DFT results

Ta$_2$Hf$_3$Sc (P$\bar{6}$2m, No. 189) / rev-vdW-DF2 / formation enthalpy 0.15 eV per atom
AgLaSr$_2$F$_8$ (I4/mmm, No. 139) / HSE / theoretical minimum direct energy gap 5.585 eV
Hg$_4$Cd$_2$STe$_5$ (P3m1, No. 156), +0.5% uniaxial strain along [1-100] / HSE / theoretical VBM–CBM gap 0.00 eV
TaWMo2As4 (Pmm2) / MS-PBEl (remark: doubtful: it includes the strain energy of another functional's geometry) / formation enthalpy -0.22 eV per atom
Zn$_4$AuZr (P6/mmm, No. 191), -0.8% biaxial strain in the (11-20) plane / HSE / theoretical VBM–CBM gap 0.00 eV
CaF2 (Pnma) / MS1 / atomic volume 12.8 Å³ per atom; vs observed: CaF2 (Fm-3m): volume 13.50 Å³/atom (100 K, diffraction)
In$_5$As$_4$Sb (Imm2, No. 44) / GGA-PBEsol (remark: without LO-TO splitting) / highest-frequency Γ mode without LO–TO splitting 218 cm⁻¹
GaMnSi (I4/mmm, No. 139), -2% biaxial strain in the (001) plane / HISS / atomic volume 12.5 Å³ per atom
K6Au2SeS3 (R3) / WC (remark: doubtful) / orientationally averaged effective hole mass (harmonic average) 2.974 m0
L12 Rh$_3$Zr (Pm$\bar{3}$m, No. 221), +3.6% biaxial strain in the (111) plane / LDA (VWN) / density of states within about 0.2 eV of the Fermi energy 1.009 states/eV per atom / mean carrier speed at the Fermi energy 3.926 10⁵ m/s
GaCd$_2$Au (R3m, No. 160) / r²SCAN / atomic volume 21.7 Å³ per atom
ZnMgC$_2$N$_4$ (R$\bar{3}$m, No. 166), 1 + 1 superlattice / TASK / orientationally averaged effective hole mass (harmonic average) 1.278 m0